Formula & Symmetry & Case & Method & Remark & Work function [eV] & measured \\
\hline
LaFeSi(100) surface & P4/nmm & 6.1 Å thick film & PBE & doubtful & 2.4 & LaFeSi (P4/nmm): work function = 3.2 eV (powder) \\